{"formula": "Al3AsIn2P4", "sg": "#160", "xc": "r²SCAN", "frequency of the lowest Γ-point optical mode (negative values denote imaginary frequencies) [cm⁻¹]": 44.72}
{"formula": "Al2AsGaInN3", "sg": "#6", "xc": "r²SCAN", "mean atomic volume [Å³/atom]": 14.3}
{"formula": "MoWGe2Si2", "sg": "C2/m", "xc": "PET-MAD-S 1.6 (machine-learned potential)", "formation energy from the elements [eV/atom]": -0.15}
{"formula": "CaY2Al9", "sg": "R-3m", "xc": "GGA-PBEsol", "bulk modulus K [GPa]": 74}
{"formula": "Ga2GeS", "sg": "#122", "xc": "GGA-PBEsol", "remark": "doubtful", "static relative permittivity": 17.8}
{"formula": "AuClCs3I2Rb", "sg": "#6", "xc": "r2SCAN+D4", "formation energy from the elements [eV/atom]": -1.58}
{"formula": "Ag2HfO6W", "sg": "#148", "xc": "vdW-DF3-opt2", "mean atomic volume [Å³/atom]": 12.2}
{"formula": "Hf3Co4Zn", "sg": "R-3m", "xc": "MACE-MPA-0 (machine-learned potential)", "remark": "without LO-TO splitting", "highest phonon wavenumber at q = 0 (without LO–TO splitting) [cm⁻¹]": 205}
{"formula": "AlMgPd2", "sg": "#225", "xc": "PET-OMAD-S (machine-learned potential)", "bulk modulus K [GPa]": 127}
{"formula": "CaP2Zr", "sg": "#166", "xc": "GGA-PBEsol", "frequency of the lowest Γ-point optical mode (negative values denote imaginary frequencies) [cm⁻¹]": 157.0, "phonon-limited basal-plane resistivity at 300 K [μΩ cm]": 25.10, "c-axis electron-phonon resistivity at 300 K [μΩ cm]": 33.04, "e-ph coupling constant": 0.176, "electronic MFP λe (T = 300 K) [nm]": 15.42}
{"formula": "InK2O4Sc", "sg": "#10", "xc": "GGA-PBEsol", "formation energy from the elements [eV/atom]": -2.22}
{"formula": "K3RbGe2As4", "sg": "Cm", "xc": "GGA-PBEsol", "remark": "without LO-TO splitting", "highest phonon wavenumber at q = 0 (without LO–TO splitting) [cm⁻¹]": 269}
{"formula": "Cu3Sn", "sg": "#139", "xc": "RPA@r2SCAN", "formation energy from the elements [eV/atom]": -0.02, "measured": "Cu3Sn (phase not stated): formation enthalpy = -8 kcal/mol (298 K)"}
{"formula": "O4PbSi", "sg": "#82", "xc": "r²SCAN", "theoretical band gap [eV]": 2.31}
{"formula": "V2O5", "sg": "P-1", "case": "+2% uniaxial strain along [100]", "xc": "PET-OMat-S+D3(BJ) (machine-learned potential)", "mean atomic volume [Å³/atom]": 13.4, "measured": "unstrained V2O5 (Pmmn): volume = 12.91 Å³/atom (diffraction)"}
{"formula": "Hf2MnRh", "sg": "#123", "case": "+0.8% uniaxial strain parallel to [110]", "xc": "SevenNet-l3i5 (machine-learned potential)", "frequency of the lowest Γ-point optical mode (negative values denote imaginary frequencies) [cm⁻¹]": 29.91}
{"formula": "SiZr", "sg": "#11", "xc": "GGA-PBEsol", "remark": "doubtful: it relaxed to a cell whose proportions differ from the given one's by over 8%", "mean atomic volume [Å³/atom]": 17.2, "measured": "SiZr (Cmcm): volume = 17.49 Å³/atom (diffraction)"}
{"formula": "La2S3", "sg": "#167", "xc": "GW (G0W0 from r2SCAN)", "theoretical band gap [eV]": 4.22, "measured": "La2S3 (phase not stated): band gap = 2.91 eV"}
{"formula": "Ti2AlC", "sg": "R-3m", "case": "-0.5% biaxial strain in the (11-20) plane", "xc": "r²SCAN", "mean atomic volume [Å³/atom]": 13.8}
{"formula": "CaPtGeSi2", "sg": "I4mm", "xc": "GGA-PBEsol", "mean atomic volume [Å³/atom]": 18.1}
{"formula": "Al2Ga2SSe2Te", "sg": "#6", "xc": "rVV10", "harmonic mean of the directional hole effective masses [m₀]": 0.310, "GH [GPa]": 15.96, "Hill-averaged Young's modulus [GPa]": 40.53, "maximum zone-centre phonon frequency ω_max of the modelled cell [cm⁻¹]": 376.1, "enthalpy of mixing ΔH_mix from the Pm end members Ga4TeSe2S and Al4TeSe2S [meV atom⁻¹]": -28.57, "Poisson's ratio (Voigt–Reuss–Hill average)": 0.270}
{"formula": "In3AlSb4", "sg": "P3m1", "xc": "r²SCAN", "mean atomic volume [Å³/atom]": 33.7}
{"formula": "LaPt2Y", "sg": "#38", "xc": "MACE-MPA-0 (machine-learned potential)", "remark": "without LO-TO splitting", "highest phonon wavenumber at q = 0 (without LO–TO splitting) [cm⁻¹]": 130}
{"formula": "Cd4Se3S", "sg": "P-43m", "xc": "GGA-PBEsol", "mean atomic volume [Å³/atom]": 27.3}